Computed values

Within DFT (PBEsol), N<sub>2</sub>NbRu (P-6m2) is found to have a density of 8.952 g cm⁻³, a mean distance to the closest neighbouring atom of 2.166 Å, a cell parameter a of 2.918 Å, a unit-cell parameter c of 5.584 Å and a mean Ru-site bond distance (CN = 6) of 2.234 Å.
WSi2C3 (P3m1) was studied in PET-OMat-S (machine-learned potential), where its volume equals 11.3 Å³ per atom.
Al<sub>2</sub>CuRh (P4/mmm) was studied in DFT (PBE), where its near-Fermi-level density of states (DOS, window half-width ≈ 0.2 eV) equals 0.307 states/eV per atom, its mean carrier speed at the Fermi energy equals 7.186 10⁵ m/s, its arithmetic mean of the Voigt and Reuss shear moduli equals 64.93 GPa, its E<sub>VRH</sub> equals 170.6 GPa, its second-order elastic constant C<sub>11</sub> equals 207.9 GPa and its second-order elastic constant C<sub>12</sub> equals 122.4 GPa.
rocksalt CTa (at 2.5 GPa) was studied in DFT (PBE), where its near-Fermi-level density of states (DOS, window half-width ≈ 0.2 eV) equals 0.309 states/eV per atom and its mean carrier speed at the Fermi energy equals 9.710 10⁵ m/s.
ceria (CeO<sub>2</sub>) (Fm-3m) (-1.5% biaxial strain in the (001) plane) was studied in MS2, where its energy relative to the unstrained structure equals 8.327 meV per atom and its mean biaxial stress (tension positive) equals -6.356 GPa.
hexagonal InN was studied in DFT (PBEsol), where its volume equals 15.4 Å³ per atom. When it is measured, the volume is 15.39 Å³/atom (diffraction).
PdIn (Pm-3m) was studied in DFT (PBEsol) (remark: without LO-TO splitting), where its highest phonon wavenumber at q = 0 (without LO–TO splitting) equals 145 cm^-1.
Within DFT (PBE), AgRu<sub>3</sub> (P4/mmm) is found to have a volume of 14.7 Å³ per atom.
rock-salt HfC (Fm-3m) (-1.5% uniaxial strain along [001]) was studied in PET-OMAD-S (machine-learned potential) (remark: without LO-TO splitting), where its highest phonon wavenumber at q = 0 (without LO–TO splitting) equals 457 cm^-1.
zincblende AlSb (+1.5% biaxial strain in the (110) plane) was studied in DFT (PBEsol), where its density equals 4.150 g cm⁻³, its mean distance to the closest neighbouring atom equals 2.675 Å, its shortest Al–neighbor distance in the first coordination shell equals 2.675 Å, its maximum first-shell bond length around aluminum equals 2.693 Å and its strain perpendicular to the (110) plane equals -0.926 %. As measured, unstrained AlSb (F-43m) has a density of 4.28 g/cm³.
NaCl-type SeSr (+0.75% uniaxial strain along [001]) was studied in DFT (PBE) (remark: doubtful), where its electron effective mass equals 0.36 m_0.
rocksalt CaSe (Fm-3m) (+0.75% uniaxial strain along [001]) was studied in optB88-vdW, where its volume equals 26.1 Å³ per atom.
Within DFT (PBEsol), ordered Ga<sub>0.5</sub>Sc<sub>0.25</sub>In<sub>0.25</sub>N (P4mm) is found to have a lowest zone-center optical phonon frequency (negative if imaginary) of -153.2 cm^-1.
SnTe (R-3m) (on the lattice of GeTe) was studied in DFT (PBEsol) (remark: doubtful), where its near-Fermi-level density of states (DOS, window half-width ≈ 0.2 eV) equals 0.117 states/eV per atom.
RuIrAgCu (P3m1) was studied in DFT (PBEsol), where its ρ(300 K) equals 13.3 μΩ-cm.
Within MACE-MPA-0 (machine-learned potential), AgS<sub>2</sub>Sc (R-3m) is found to have an E<sub>f</sub> of -1.18 eV/atom.
ordered RbI<sub>0.25</sub>Br<sub>0.75</sub> (Pm-3m) was studied in HSEsol (remark: doubtful: it includes the strain energy of another functional's geometry), where its mixing energy relative to RbI and RbBr in the Fm-3m structure equals 14.11 meV per atom.
Within r2SCAN meta-GGA, GeSc (Cmcm) is found to have a volume of 19.1 Å³ per atom.
Within DFT (PBEsol), L12 Au<sub>3</sub>Pt is found to have a near-Fermi-level density of states (DOS, window half-width ≈ 0.4 eV) of 0.446 states/eV per atom, an arithmetic mean of the Voigt and Reuss shear moduli of 25.64 GPa, an E<sub>VRH</sub> of 73.77 GPa, a highest Gamma-point phonon wavenumber of the calculated cell of 163.4 cm^-1, an enthalpy of mixing ΔH<sub>mix</sub> with respect to pure Fm-3m platinum and Fm-3m gold of 36.86 meV per atom and a Poisson's ratio (Voigt–Reuss–Hill average) of 0.439.
half-Heusler GeHfPt (+1.6% uniaxial strain along [001]) was studied in DFT (PBEsol), where its direction-averaged hole mass m<sub>h</sub> (harmonic mean) equals 0.306 m_0, its arithmetic mean of the Voigt and Reuss shear moduli equals 65.14 GPa, its E<sub>VRH</sub> equals 172.2 GPa, its energy relative to the unstrained structure equals 1.742 meV per atom, its uniaxial normal stress (compression negative) equals 2.012 GPa and its Poisson's ratio (Voigt–Reuss–Hill average) equals 0.322.
Within DFT (PBEsol), fcc Zr is found to have a second-order elastic constant C<sub>44</sub> of 46.89 GPa, a Drude plasma energy ħω_p averaged over directions of 6.889 eV, a direction-averaged ρλ of 5.679 10⁻¹⁶ Ω m², a Poisson's ratio (Voigt–Reuss–Hill average) of 0.348, a longitudinal acoustic velocity (polycrystalline average) of 4.517 km/s and a speed of sound (shear waves, polycrystal) of 2.181 km/s. Experimentally, Zr (P63/mmc) has a longitudinal speed of sound of 4.77 km/s (ultrasonic) and a transverse speed of sound of 2.22 km/s. Experimentally, Zr (α, P63/mmc) has a Poisson's ratio of 0.35.
Within GFN1-xTB (tight binding), wurtzite CSi (at 5 GPa) is found to have a volume of 11.1 Å³ per atom. In experiments on CSi (P63mc) at ambient pressure, the volume is 10.34 Å³/atom (diffraction).
GeN<sub>2</sub>Zn (R-3m) (-1.2% biaxial strain in the (0001) plane) was studied in DFT (PBE), where its theoretical min. direct gap equals 0.947 eV. In the lab, unstrained GeN2Zn (orthorhombic, Pna21) shows a band gap of 3.3 eV (direct).
Within PBEsol on HSE06 bands + spin-orbit coupling, ordered Mg<sub>0.5</sub>Zn<sub>0.5</sub>O (P4/mmm) (+4.5% shear strain between [001] and [100]) (remark: doubtful) is found to have a directionally averaged electron mobility at 300 K of 313.1 cm²/Vs.